Calculated properties

monoclinic LuAlO3 (lutetium orthoaluminate) in No. 12 by r²SCAN (remark: doubtful: it includes the strain energy of another functional's geometry) => formation energy -3.6 eV/atom
layered hexagonal aluminium nitride, +1.5% (10-10) biaxial strain by rev-vdW-DF2 => energy relative to the unstrained cell 4.158 meV/atom, mean in-plane stress, positive in tension 4.409 GPa
rutile nickelous fluoride by GGA-PBEsol => transverse speed of sound in a polycrystal 2.854 km/s, elastic Debye temperature 431.2 K; vs observed: transverse speed of sound 3.088 km/s (rutile, 300 K, isotropic Hill average from single-crystal elastic constants, ultrasonic pulse), Debye temperature 459 K (single crystal, from elastic constants)
h-magnesium monoxide in No. 194, [0001] axis strained uniaxially by +0.75% by GGA-PBE => lattice constant a 3.510 Å, lattice constant c 4.262 Å, density 2.943 g/cm³, mean distance to the nearest neighbour 2.027 Å, shortest distance from Mg to its first shell of neighbours 2.027 Å, longest distance from Mg to its first shell of neighbours 2.131 Å; vs observed: unstrained MgO (rock salt, Fm-3m): density 3.579 g/cm³ (293 K, bulk density)
LiCrRu2 in Fm-3m, +1% biaxial strain in the (001) plane by GGA-PBE => volume 12 Å³/atom
trigonal ScTaInC in No. 156, ordered P3m1 structure with 33% unlike-atom pairs by GGA-PBEsol => volume 16 Å³/atom
NaAg3Cl4 in P-43m by GGA-PBE => mean electron effective mass 0.38 m_e
tetragonal Fe6Co6PtNi in No. 99 by LDA => net magnetic moment 2.0 μB/atom
ThIrZn in P-62m by LAK (remark: doubtful: it includes the strain energy of another functional's geometry) => formation energy -0.9 eV/atom
tetragonal LaMnAl2 in No. 123 by GGA-PBEsol => net magnetic moment 0.3 μB/atom
orthorhombic W3Mo5 in No. 35 by r²SCAN => lattice constant a 3.160 Å, lattice constant b 4.478 Å, lattice constant c 17.87 Å, density 13.54 g/cm³, mean distance to the nearest neighbour 2.734 Å, shortest distance from W to its first shell of neighbours 2.737 Å
orthorhombic SiGe in No. 51 by B3LYP => calculated band gap 1.6 eV; vs observed: Si0.5Ge0.5 (alloy, amorphous): optical gap 1.43 eV (film, hydrogenated a-Si,Ge:H, about 50 at.% Ge, magnetron sputtered, Tauc plot)